DFT results

r²SCAN predicts that CaYCu2O4 in I4/mmm has a rigidity modulus of 64 GPa and an E-modulus of 168 GPa.
r2SCAN+rVV10 predicts that Pb3O2Br2 in Pnma has a rigidity modulus of 14 GPa and an E-modulus of 36 GPa.
r2SCAN+rVV10 gives NaZn2(HPO4)(PO4) in P-1 a rigidity modulus of 22 GPa and an E-modulus of 57 GPa.
r²SCAN predicts that WMn3B4 in Cmc2_1 has a rigidity modulus of 186 GPa and an E-modulus of 442 GPa.
GGA-PBEsol predicts that LiAl3Si6 in Pmma has a rigidity modulus of 45 GPa and an E-modulus of 115 GPa.
r2SCAN+D4 predicts that (BF3)(SOClF)(CF4)2 in P1 has a rigidity modulus of 3 GPa and an E-modulus of 7 GPa.
r²SCAN gives LaAcBe2O5 in Cc a rigidity modulus of 79 GPa and an E-modulus of 200 GPa.
r²SCAN gives K2SnTe5 in I4/mcm a rigidity modulus of 11 GPa and an E-modulus of 27 GPa.
r²SCAN gives Ca6N3IBr2 in P-3m1 a rigidity modulus of 39 GPa and an E-modulus of 96 GPa.
r2SCAN+rVV10 gives BiSbSe4 in Cm a rigidity modulus of 14 GPa and an E-modulus of 37 GPa.
r2SCAN+rVV10 gives Cs2RbBi in P6_3/mmc a rigidity modulus of 5 GPa and an E-modulus of 13 GPa.
r2SCAN+U predicts that Bi2NiMnO6 (bismuth nickel manganese oxide) in P2_1/c has a rigidity modulus of 68.2 GPa and an E-modulus of 177 GPa.
r2SCAN+D4 gives Ge3Si2As in R-3m a rigidity modulus of 40 GPa and an E-modulus of 95 GPa.
When Mo2C (Pbcn) is measured, the shear modulus is 139 GPa (ultrasonic pulse-echo) and the Young's modulus is 351 GPa (ultrasonic pulse-echo). DFT-LDA gives Mo2C in Pbcn a rigidity modulus of 166 GPa and an E-modulus of 428 GPa.
GGA-PBEsol predicts that Cs7Ag3 in P-3m1 has a rigidity modulus of 2 GPa and an E-modulus of 6 GPa.
r2SCAN+U gives K2CuV2O7 in P-42_1m a rigidity modulus of 21 GPa and an E-modulus of 53 GPa.